First-principles data

Compound & Space group & Functional & Atomic volume [Å³/atom] & observed \\
\hline
LaCo2AsN & Cmcm & r²SCAN & 14.6 & - \\
copper telluride (Cu$_2$Te$_3$) & Pmma & r²SCAN & 25.1 & - \\
bismuth selenide (Bi$_{10}$Se$_3$) & R-3m & rev-vdW-DF2 & 33.0 & - \\
Na-In-Sn compound NaInSn$_2$ & P2$_1$2$_1$2$_1$ & r2SCANh & 29.7 & - \\
Sr$_2$CaBN$_3$ & P4/mmm & r²SCAN & 16.5 & - \\
AsSe2 & C2 & r2SCAN+D4 & 27.0 & - \\
hafnium tin antimonide (Hf$_2$SnSb$_3$) & P2$_1$/m & r2SCAN+rVV10 & 23.4 & - \\
tantalum antimonide (Ta$_3$Sb) & Pm-3n & r²SCAN & 18.3 & volume = 18.24 Å³/atom (diffraction) \\
Li4Ni3Ti3Sb2O16 & C2 & r2SCAN+U & 10.8 & - \\
calcium cadmium oxide (Ca$_3$CdO$_4$) & Pmmn & r2SCAN+rVV10 & 15.9 & - \\
lanthanum iron gallium oxide (La$_2$FeGaO$_6$) & P2$_1$/c & r2SCAN+U & 12.1 & - \\
Sr2Ge3O8 & C2/m & r2SCAN0 & 12.4 & - \\
Hf4AlC2 & P63/mmc & r2SCAN+rVV10 & 16.4 & - \\
Sn4As3 & R-3m & GGA-PBEsol & 24.7 & volume = 24.76 Å³/atom (diffraction) \\
TiNbCu & P4/nmm & r²SCAN & 15.5 & - \\
tetragonal tungsten bronze Sr$_3$Nb$_5$O$_{15}$ & - & HSE06 & 13.2 & - \\
NaBa$_4$Al$_2$B$_8$O$_{18}$Br$_3$ & P4$_2$nm & r2SCAN0 & 14.1 & volume = 13.98 Å³/atom (296 K, diffraction) \\
K2SiP2 & Ibam & HSE06 & 27.3 & - \\
Y8Si11 & Imm2 & r²SCAN & 20.5 & - \\
Cd8TeS7 & F-43m & HSE06 & 26.6 & - \\
BiCd$_4$O(BO$_3$)$_3$ & Cm & r²SCAN & 12.2 & volume = 12.21 Å³/atom (293 K, diffraction) \\
schafarzikite-type MnSb$_2$O$_4$ & - & r2SCAN+U & 16.5 & - \\
ScTi2N & Cmmm & r2SCAN+rVV10 & 15.0 & - \\
Hf-Ni-Al compound HfNi$_2$Al$_5$ & I4/mmm & r2SCAN+rVV10 & 14.2 & - \\